VFeSb (P6$_3$/mmc), uniaxially strained by +1.5% along [1-100] by DFT (PBEsol) (remark: doubtful) → magnetic moment per atom 0.16 μ_B/atom
Hf$_3$CN (R3m) by DFT (PBEsol) → isotropically averaged Drude plasma energy 3.129 eV, unscreened plasma energy in the basal plane 3.271 eV, Drude plasma frequency for light polarized along c 2.825 eV, mean ρ$_0$ × λ over crystal directions 14.66 10⁻¹⁶ Ω m², product of resistivity and electron mean free path in the ab plane 13.57 10⁻¹⁶ Ω m², ρλ product along [001] 17.44 10⁻¹⁶ Ω m²
ordered CsNa$_{0.5}$Li$_{0.5}$ZnSe$_2$ (C222) by PET-OMat-S (machine-learned potential) (remark: without LO-TO splitting) → maximum zone-center phonon frequency (no LO-TO splitting) 361 cm^-1
ordered Zr$_{1.5}$Ti$_{0.5}$InC (P3m1) by r²SCAN+SOC → density of states within about 0.2 eV of the Fermi energy 0.272 states/eV per atom
CaCo2SiSb (I4mm), -2.4% biaxial strain in the (001) plane by DFT (PBEsol) → lowest zone-center optical phonon frequency (negative if imaginary) 155.5 cm^-1
Y$_3$NiAl$_4$ (Im-3m) by WC (remark: doubtful: it includes the strain energy of another functional's geometry) → enthalpy of mixing ΔH$_{mix}$ from the Pm-3m end members YAl and NiAl 303.9 meV atom⁻¹
IrAgCu2 (P4/mmm) by PET-OMat-S (machine-learned potential) → incompressibility 156 GPa
CaCoPtO6 (P312), on the lattice of CaIrPtO6 by DFT (r2SCAN) → density of states within about 0.2 eV of the Fermi energy 0.474 states/eV per atom, spin polarisation in the vicinity of the Fermi level -96.76 %
Zr$_2$Sn (I4/mcm) by DFT-LDA → density of states within about 0.2 eV of the Fermi energy 0.556 states/eV per atom, Hill shear modulus 71.86 GPa, Young's modulus (Voigt–Reuss–Hill average) 179.1 GPa, C$_{11}$ 185.6 GPa, C$_{12}$ 73.34 GPa, C$_{13}$ 80.79 GPa
CsKAuSb (P2$_1$/m), at 2 gigapascals by r²SCAN+D4 → mean atomic volume 34.1 Å3/atom
Sr$_2$K$_2$AsPO$_8$ (Amm2) by hybrid DFT (HSE06) → theoretical min. direct gap 5.878 eV
MgRhAgGa (F-43m) by DFT (PBEsol) → intrinsic resistivity at 300 K 11.8 μΩ·cm
NiSc (Pm-3m) by BEEF-vdW → mean atomic volume 16.0 Å3/atom [observed: volume = 15.94 Å³/atom (diffraction)]
ordered Zn$_{0.5}$Cd$_{0.5}$Te (P-4m2), superlattice with a 2 + 2 repeat by PET-OMat-S (machine-learned potential) → mean atomic volume 32.8 Å3/atom
ZrPtPdZn (Imm2) by DFT (PBEsol) → mean atomic volume 16.1 Å3/atom
Hg$_2$ZnSeTe$_2$ (Imm2) by PET-OMAD-S (machine-learned potential) → E$_f$ -0.25 eV atom⁻¹